Computed values

When Ti$_4$CN$_3$ (space group R$\bar{3}$m) (-3% biaxial strain in the (0001) plane) is calculated with PET-OMAD-S (machine-learned potential), the energy relative to the unstrained cell is 27.65 meV/atom and the mean in-plane stress, positive in tension is -15.98 GPa. When Al₂GaInO₆ (space group R3, #146) (+3% [1-100] uniaxial strain) is calculated with DFT (PBE), the lattice constant c is 13.66 Å, the density is 5.423 g/cm³, the mean distance to the nearest neighbour is 1.928 Å, the shortest distance from O to its first shell of neighbours is 1.873 Å, the longest distance from O to its first shell of neighbours is 2.250 Å and the mean transverse strain is -0.829 %. We ran DFT-LDA on ordered Mg$_{0.5}$Zn$_{0.5}$O (space group P3m1) (+1% biaxial strain in the (0001) plane) and found that its strain normal to the (0001) plane is -1.304 %. We ran DFT (PBEsol) on ordered Sn$_{2.5}$Ge$_{0.5}$C$_2$ (space group R3m) and found that its volume is 18.1 Å³ per atom. When Y$_2$CoGa$_8$ (space group P4/mmm) (-1% uniaxial strain along [001]) is calculated with DFT (PBE), the lattice constant a is 4.256 Å, the lattice constant c is 11.04 Å, the density is 6.599 g/cm³, the mean distance to the nearest neighbour is 2.761 Å, the shortest distance from Ga to its first shell of neighbours is 2.485 Å and the longest distance from Ga to its first shell of neighbours is 3.024 Å. As measured, unstrained Y2CoGa8 (tetragonal Ho2CoGa8 type, P4/mmm) has a = 4.249, c = 11.053 Å (powder XRD). When WMoSe$_3$Te (space group P3m1) is calculated with PBE+D3(BJ), the volume is 20.8 Å³ per atom. When SnSi3 (space group P-4m2) (+1.8% shear strain between [100] and [001]) is calculated with DFT (PBEsol), the mean distance to the nearest neighbour is 2.427 Å, the shortest distance from Si to its first shell of neighbours is 2.383 Å and the longest distance from Si to its first shell of neighbours is 2.566 Å. We ran DFT (PBE) on MgCdZnSe3 (space group P3m1) and found that its lowest optical phonon at the zone centre (negative if imaginary) is 24.10 cm⁻¹.